Calculated properties

PBE+D3(BJ) run on ZrSn4S10 (P-3m1), +0.8% biaxial strain in the (0001) plane finished: unit cell dimension a = 3.690 angstrom, c-axis length = 28.72 angstrom, crystal density = 4.348 g/cc, average nearest-neighbor distance = 2.584 angstrom, shortest Zr nearest-neighbour distance = 2.569 angstrom, maximum distance from Zr to its first-shell neighbors = 2.569 angstrom
DFT (LDA) run on Pb3HfNb2O9 (Cmmm), +2% biaxial strain in the (100) plane finished: unit cell dimension a = 5.592 angstrom, unit-cell edge length b = 17.39 angstrom, c-axis length = 4.113 angstrom, crystal density = 9.380 g/cc, average nearest-neighbor distance = 2.172 angstrom, shortest O nearest-neighbour distance = 1.984 angstrom
PBE+D3(BJ) run on Ga3InSe3S (#156), 3 GPa finished: unit cell dimension a = 3.721 angstrom, c-axis length = 15.28 angstrom, crystal density = 5.374 g/cc, average nearest-neighbor distance = 2.460 angstrom, shortest Ga nearest-neighbour distance = 2.370 angstrom, maximum distance from Ga to its first-shell neighbors = 2.578 angstrom
DFT (PBE) run on MoNbTi2C4 (#160) finished: unit cell dimension a = 3.095 angstrom, c-axis length = 30.38 angstrom, crystal density = 6.574 g/cc, average nearest-neighbor distance = 2.184 angstrom, shortest Nb nearest-neighbour distance = 2.212 angstrom, maximum distance from Nb to its first-shell neighbors = 2.219 angstrom
DFT (r2SCAN) run on VWGe2Si2 (P4/mmm), +1% biaxial strain in the (001) plane finished: unit cell dimension a = 3.265 angstrom, c-axis length = 7.927 angstrom, crystal density = 8.571 g/cc, average nearest-neighbor distance = 2.559 angstrom, shortest Ge nearest-neighbour distance = 2.590 angstrom, maximum distance from Ge to its first-shell neighbors = 2.748 angstrom
DFT (LDA) run on Mo3Mn3IrPt (Pm), +3% biaxial strain in the (001) plane finished: unit cell dimension a = 5.497 angstrom, unit-cell edge length b = 4.338 angstrom, c-axis length = 5.303 angstrom, crystal density = 12.84 g/cc, average nearest-neighbor distance = 2.530 angstrom, shortest Mo nearest-neighbour distance = 2.479 angstrom
DFT (PBEsol) run on NiAs-type chromium monotelluride, -2.4% biaxial strain parallel to (11-20) finished: unit cell dimension a = 3.974 angstrom, c-axis length = 5.786 angstrom, crystal density = 7.403 g/cc, average nearest-neighbor distance = 2.713 angstrom, shortest Cr nearest-neighbour distance = 2.713 angstrom, maximum distance from Cr to its first-shell neighbors = 2.893 angstrom; vs experiment: unstrained CrTe (NiAs type (B8), P63/mmc): a = 3.98, c = 6.21 Å
PBE+D3(BJ) run on BiSeI (bismuth selenoiodide) (#62) finished: unit cell dimension a = 8.657 angstrom, unit-cell edge length b = 4.209 angstrom, c-axis length = 10.51 angstrom, crystal density = 7.197 g/cc, average nearest-neighbor distance = 2.918 angstrom, shortest Bi nearest-neighbour distance = 2.754 angstrom; vs experiment: a = 8.707, b = 4.22, c = 10.584 Å (on the paper's own axes), density 7.16 g/cm³ (298 K, X-ray)
DFT (PBE) run on GeSn2 (#164) finished: unit cell dimension a = 4.491 angstrom, c-axis length = 11.04 angstrom, crystal density = 5.342 g/cc, average nearest-neighbor distance = 2.698 angstrom, shortest Ge nearest-neighbour distance = 2.683 angstrom, maximum distance from Ge to its first-shell neighbors = 2.729 angstrom
DFT (PBEsol) run on HfSiO4 (hafnium silicate) (#216) finished: unit cell dimension a = 8.200 angstrom, crystal density = 3.259 g/cc, average nearest-neighbor distance = 1.677 angstrom, shortest O nearest-neighbour distance = 1.628 angstrom, maximum distance from O to its first-shell neighbors = 1.628 angstrom; vs experiment: HfSiO4 (hafnon, zircon type, I41/amd): density 6.976 g/cm³ (from X-ray cell)
DFT (LDA) run on ScAlO3 (C2/m), -1.5% biaxial strain in the (001) plane finished: unit cell dimension a = 10.69 angstrom, unit-cell edge length b = 2.919 angstrom, c-axis length = 6.526 angstrom, crystal density = 4.024 g/cc, average nearest-neighbor distance = 1.886 angstrom, shortest O nearest-neighbour distance = 1.776 angstrom; vs experiment: unstrained ScAlO3 (perovskite, Pnma): density 4.28 g/cm³
DFT (PBEsol) run on Ba2PbSnO6 (P4/mmm) finished: unit cell dimension a = 4.203 angstrom, c-axis length = 8.417 angstrom, crystal density = 7.779 g/cc, average nearest-neighbor distance = 2.249 angstrom
DFT (PBEsol) run on NiMn (#38), uniaxially strained by +2% along [010] finished: unit cell dimension a = 4.001 angstrom, unit-cell edge length b = 2.558 angstrom, c-axis length = 4.237 angstrom, crystal density = 8.704 g/cc, average nearest-neighbor distance = 2.465 angstrom, shortest Mn nearest-neighbour distance = 2.465 angstrom
PBE+D3(BJ) run on beta-gallium selenide finished: unit cell dimension a = 3.767 angstrom, c-axis length = 15.90 angstrom, crystal density = 5.054 g/cc, average nearest-neighbor distance = 2.458 angstrom, shortest Ga nearest-neighbour distance = 2.442 angstrom, maximum distance from Ga to its first-shell neighbors = 2.474 angstrom; vs experiment: a = 3.742, c = 15.919 Å (β, hexagonal), density 5.03 g/cm³ (hexagonal)
DFT (PBE) run on cubic strontium molybdate(IV) (#221) finished: unit cell dimension a = 3.995 angstrom, crystal density = 6.030 g/cc, average nearest-neighbor distance = 2.163 angstrom; vs experiment: a = 3.975 Å (cubic perovskite), density 6.12 g/cm³ (perovskite, from unit-cell volume)
DFT (PBE) run on NiBaS2 (#129) finished: unit cell dimension a = 4.422 angstrom, c-axis length = 8.984 angstrom, crystal density = 4.918 g/cc, average nearest-neighbor distance = 2.527 angstrom, shortest Ni nearest-neighbour distance = 2.311 angstrom, maximum distance from Ni to its first-shell neighbors = 2.339 angstrom; vs experiment: a = 4.44, c = 8.897 Å (tetragonal layered, edge-sharing NiS5 pyramids, single crystal, single-crystal x-ray diffraction), density 4.94 g/cm³ (tetragonal, single crystal, directly measured density)
DFT (PBEsol) run on CrLaKO3 (#5) finished: unit cell dimension a = 5.267 angstrom, unit-cell edge length b = 12.52 angstrom, c-axis length = 3.540 angstrom, crystal density = 5.339 g/cc, average nearest-neighbor distance = 2.110 angstrom, ∠(a, c) of the conventional cell = 132.2 deg
DFT (PBE) run on ordered W0.125Mo0.875N (#156), -1.5% biaxial strain parallel to (0001) finished: unit cell dimension a = 5.658 angstrom, c-axis length = 5.719 angstrom, crystal density = 10.13 g/cc, average nearest-neighbor distance = 2.141 angstrom, shortest N nearest-neighbour distance = 2.120 angstrom, maximum distance from N to its first-shell neighbors = 2.213 angstrom
DFT (PBEsol) run on MnSiO3 (manganese metasilicate) (#161), 2.5 GPa finished: unit cell dimension a = 4.941 angstrom, c-axis length = 12.17 angstrom, crystal density = 5.075 g/cc, average nearest-neighbor distance = 1.849 angstrom, ⟨d_NN⟩ (Si site, 6-fold coordination) = 1.799 angstrom; vs experiment: MnSiO3 (rhodonite, P-1) at ambient pressure: density 3.726 g/cm³
DFT (PBE) run on SnZn4SiO8 (#10) finished: unit cell dimension a = 5.106 angstrom, unit-cell edge length b = 3.016 angstrom, c-axis length = 9.726 angstrom, crystal density = 5.950 g/cc, average nearest-neighbor distance = 1.937 angstrom, ∠(a, c) of the conventional cell = 92.38 deg
DFT (PBEsol) run on Sn2SiGeO8 (#47), +0.5% biaxial strain parallel to (001) finished: unit cell dimension a = 3.021 angstrom, unit-cell edge length b = 6.446 angstrom, c-axis length = 6.524 angstrom, crystal density = 6.092 g/cc, average nearest-neighbor distance = 1.912 angstrom, shortest Sn nearest-neighbour distance = 1.975 angstrom
DFT (PBEsol) run on AlSc2N3 (#164) finished: unit cell dimension a = 3.078 angstrom, c-axis length = 7.485 angstrom, crystal density = 4.297 g/cc, average nearest-neighbor distance = 2.155 angstrom
DFT (PBE) run on o-hafnia (#29), uniaxially strained by +2% along [100] finished: unit cell dimension a = 5.373 angstrom, unit-cell edge length b = 5.023 angstrom, c-axis length = 5.067 angstrom, crystal density = 10.22 g/cc, average nearest-neighbor distance = 2.063 angstrom, shortest O nearest-neighbour distance = 2.036 angstrom; vs experiment: unstrained HfO2 (phase not stated): density 10.2 g/cm³
DFT (PBE) run on VTaS5 (#107), 1 GPa finished: unit cell dimension a = 6.316 angstrom, c-axis length = 11.02 angstrom, crystal density = 2.963 g/cc, average nearest-neighbor distance = 2.227 angstrom, shortest V nearest-neighbour distance = 2.173 angstrom, maximum distance from V to its first-shell neighbors = 2.247 angstrom
DFT (PBEsol) run on Ga3InAs2Sb2 (#6), -1% biaxial strain parallel to (001) finished: unit cell dimension a = 6.877 angstrom, unit-cell edge length b = 4.190 angstrom, c-axis length = 7.372 angstrom, crystal density = 5.608 g/cc, average nearest-neighbor distance = 2.515 angstrom, shortest Sb nearest-neighbour distance = 2.609 angstrom
DFT (r2SCAN) run on ordered Sn0.125Si0.375Ge0.5 (#38), -1.2% biaxial strain parallel to (001) finished: unit cell dimension a = 3.970 angstrom, unit-cell edge length b = 7.953 angstrom, c-axis length = 11.48 angstrom, crystal density = 4.521 g/cc, average nearest-neighbor distance = 2.415 angstrom, shortest Ge nearest-neighbour distance = 2.365 angstrom
DFT (PBE) run on Tm2Cr3Ir9As7 (P-6) finished: unit cell dimension a = 10.01 angstrom, c-axis length = 3.914 angstrom
PBE+U run on VMnSr2O5 (#46) finished: unit cell dimension a = 16.19 angstrom, unit-cell edge length b = 5.825 angstrom, c-axis length = 5.626 angstrom
DFT (PBEsol) run on NaLaTi2O6 (sodium lanthanum titanate) (#123), uniaxially strained by -2.4% along [010] finished: unit cell dimension a = 3.822 angstrom, c-axis length = 7.857 angstrom, crystal density = 5.119 g/cc, average nearest-neighbor distance = 2.069 angstrom, shortest La nearest-neighbour distance = 2.642 angstrom, maximum distance from La to its first-shell neighbors = 2.745 angstrom
DFT (LDA) run on Al4InAs4Sb (#44) finished: unit cell dimension a = 4.115 angstrom, unit-cell edge length b = 4.116 angstrom, c-axis length = 29.07 angstrom, crystal density = 4.346 g/cc, average nearest-neighbor distance = 2.492 angstrom, shortest Al nearest-neighbour distance = 2.457 angstrom
DFT (PBEsol) run on scheelite-type CaMoO4 (I41/a) finished: unit cell dimension a = 5.205 angstrom, c-axis length = 11.30 angstrom, crystal density = 4.338 g/cc, average nearest-neighbor distance = 1.885 angstrom; vs experiment: a = 5.227, c = 11.434 Å (scheelite, 303 K, X-ray powder diffraction), density 4.255 g/cm³ (tetragonal, X-ray density)
r2SCAN+D3(BJ) run on ordered GaTe0.5Se0.5 (#156), -1.6% biaxial strain parallel to (0001) finished: unit cell dimension a = 3.857 angstrom, c-axis length = 33.18 angstrom, crystal density = 5.375 g/cc, average nearest-neighbor distance = 2.485 angstrom, shortest Ga nearest-neighbour distance = 2.413 angstrom, maximum distance from Ga to its first-shell neighbors = 2.607 angstrom